{"compound": "Ga2PAs", "space_group": "P3m1", "system": "under +1.5% shear between [11-20] and [1-100]", "method": "GFN1-xTB (tight binding)", "remark": "without LO-TO splitting", "highest Γ-point phonon frequency [cm^-1]": 301}
{"compound": "1T-HfSe2", "space_group": "P-3m1", "system": "(0001) biaxial strain, ε = +1%", "method": "DFT (LDA)", "remark": "without LO-TO splitting", "highest Γ-point phonon frequency [cm^-1]": 215}
{"compound": "BAlNSb", "space_group": "Pmm2", "method": "DFT-PBEsol", "remark": "without LO-TO splitting", "highest Γ-point phonon frequency [cm^-1]": 887}
{"compound": "purple plague (AuAl2)", "space_group": "Fm-3m", "system": "+0.5% uniaxial strain parallel to [111]", "method": "optB88-vdW", "remark": "without LO-TO splitting", "highest Γ-point phonon frequency [cm^-1]": 246}
{"compound": "GeTiO3", "space_group": "Pm-3m", "method": "LAK", "remark": "without LO-TO splitting", "highest Γ-point phonon frequency [cm^-1]": 556}
{"compound": "InGaPAs", "space_group": "P3m1", "system": "at 2 GPa", "method": "DFT-PBEsol", "remark": "without LO-TO splitting", "highest Γ-point phonon frequency [cm^-1]": 327}
{"compound": "NbAlN2 (niobium aluminum nitride)", "space_group": "P-3m1", "system": "(0001) biaxial strain, ε = +1.2%", "method": "MACE-MPA-0 (machine-learned potential)", "remark": "without LO-TO splitting", "highest Γ-point phonon frequency [cm^-1]": 633}
{"compound": "alpha-LiAlO2", "space_group": "R-3m", "system": "+1% strain along the [0001] axis, no transverse cell relaxation", "method": "PET-OMat-S (machine-learned potential)", "remark": "doubtful: a control may not isolate what it is meant to, or may not be quite as described; without LO-TO splitting", "highest Γ-point phonon frequency [cm^-1]": 698}
{"compound": "GdLaO3 (gadolinium lanthanum oxide)", "space_group": "P3m1", "method": "SevenNet-0 (machine-learned potential)", "remark": "without LO-TO splitting", "highest Γ-point phonon frequency [cm^-1]": 447}
{"compound": "Hg2Sn2S2TeSe", "space_group": "Pmm2", "method": "MACE-MPA-0 (machine-learned potential)", "remark": "without LO-TO splitting", "highest Γ-point phonon frequency [cm^-1]": 213}
{"compound": "Al5GaP6", "space_group": "P31m", "system": "-0.8% biaxial strain in the (0001) plane", "method": "GFN1-xTB (tight binding)", "remark": "without LO-TO splitting", "highest Γ-point phonon frequency [cm^-1]": 394}
{"compound": "Be3MgS2Se2", "space_group": "R3m", "method": "PET-OMat-S (machine-learned potential)", "remark": "without LO-TO splitting", "highest Γ-point phonon frequency [cm^-1]": 604}
{"compound": "GeSi3", "space_group": "P3m1", "method": "DFT-PBE", "remark": "without LO-TO splitting", "highest Γ-point phonon frequency [cm^-1]": 481, "expt.": "Si0.75Ge0.25 (diamond-type random alloy, Fd-3m): highest zone-centre phonon 502 cm⁻¹ (film, 300 K, Raman scattering)"}
{"compound": "intermetallic AgCu2Sn", "space_group": "P-6m2", "method": "PET-OMat-S (machine-learned potential)", "remark": "without LO-TO splitting", "highest Γ-point phonon frequency [cm^-1]": 196}
{"compound": "NiSe (nickel selenide)", "system": "nanosheet", "method": "SevenNet-l3i5 (machine-learned potential)", "remark": "without LO-TO splitting", "highest Γ-point phonon frequency [cm^-1]": 268}
{"compound": "Al2PSb", "space_group": "R3m", "system": "(0001) biaxial strain, ε = -0.5%", "method": "MACE-MPA-0 (machine-learned potential)", "remark": "without LO-TO splitting", "highest Γ-point phonon frequency [cm^-1]": 411}
{"compound": "WMoSe2Te2", "space_group": "P-6m2", "system": "+2.4% biaxial strain in the (0001) plane", "method": "DFT (LDA)", "remark": "without LO-TO splitting", "highest Γ-point phonon frequency [cm^-1]": 328}
{"compound": "cotunnite-type CaH2", "space_group": "Pnma", "system": "(010) biaxial strain, ε = -1.6%", "method": "DFT-PBE", "remark": "without LO-TO splitting", "highest Γ-point phonon frequency [cm^-1]": 1142}
{"compound": "rock-salt NbC", "space_group": "Fm-3m", "system": "(001) biaxial strain, ε = +1.6%", "method": "DFT-PBEsol", "remark": "without LO-TO splitting", "highest Γ-point phonon frequency [cm^-1]": 559, "expt.": "unstrained NbC (Fm-3m): zone-centre TO phonon 17 THz (zone-centre optical mode, TO and LO not distinguished)"}
{"compound": "CdZnSe2 (cadmium zinc selenide)", "space_group": "P3m1", "method": "PBE+D3(BJ)", "remark": "without LO-TO splitting", "highest Γ-point phonon frequency [cm^-1]": 210}
{"compound": "wurtzite CdSe", "space_group": "P63mc", "method": "DFT-PBE", "remark": "without LO-TO splitting", "highest Γ-point phonon frequency [cm^-1]": 174}
{"compound": "CdSnPAs", "space_group": "R3m", "method": "PET-OMat-S (machine-learned potential)", "remark": "without LO-TO splitting", "highest Γ-point phonon frequency [cm^-1]": 311}
{"compound": "cubic perovskite BaZrO3", "system": "+2.4% uniaxial strain parallel to [111]", "method": "PET-MAD-S 1.6 (machine-learned potential)", "remark": "without LO-TO splitting", "highest Γ-point phonon frequency [cm^-1]": 483, "expt.": "unstrained BaZrO3 (cubic perovskite, Pm-3m): highest zone-centre phonon 520 cm⁻¹ (ceramic, IR spectroscopy)"}
{"compound": "rock-salt InN", "space_group": "Fm-3m", "method": "optB88-vdW", "remark": "without LO-TO splitting", "highest Γ-point phonon frequency [cm^-1]": 236, "expt.": "InN (F-43m): highest zone-centre phonon 457 cm⁻¹ (film, Raman scattering)"}
{"compound": "WMoN2 (tungsten molybdenum nitride)", "space_group": "Pmm2", "method": "MACE-MPA-0 (machine-learned potential)", "remark": "without LO-TO splitting", "highest Γ-point phonon frequency [cm^-1]": 631}
{"compound": "GeSi7", "space_group": "Amm2", "method": "Tersoff (force field)", "remark": "without LO-TO splitting", "highest Γ-point phonon frequency [cm^-1]": 528}
{"compound": "SnPbS4", "space_group": "I-4", "method": "PET-OMAD-S (machine-learned potential)", "remark": "without LO-TO splitting", "highest Γ-point phonon frequency [cm^-1]": 330}
{"compound": "VMoN2", "space_group": "P-3m1", "system": "+3% biaxial strain in the (0001) plane", "method": "DFT-PBEsol", "remark": "without LO-TO splitting", "highest Γ-point phonon frequency [cm^-1]": 606}
{"compound": "intermetallic CoPtAl2", "space_group": "Fm-3m", "method": "optB88-vdW", "remark": "without LO-TO splitting", "highest Γ-point phonon frequency [cm^-1]": 314}
{"compound": "Ge3C", "space_group": "P-3m1", "method": "GFN1-xTB (tight binding)", "remark": "without LO-TO splitting", "highest Γ-point phonon frequency [cm^-1]": 921}
{"compound": "Pb2Zr2SSe5", "space_group": "Amm2", "method": "SevenNet-l3i5 (machine-learned potential)", "remark": "without LO-TO splitting", "highest Γ-point phonon frequency [cm^-1]": 364}
{"compound": "CaTaO3 (calcium tantalum oxide)", "space_group": "I4/mcm", "method": "SevenNet-l3i5 (machine-learned potential)", "remark": "without LO-TO splitting", "highest Γ-point phonon frequency [cm^-1]": 698}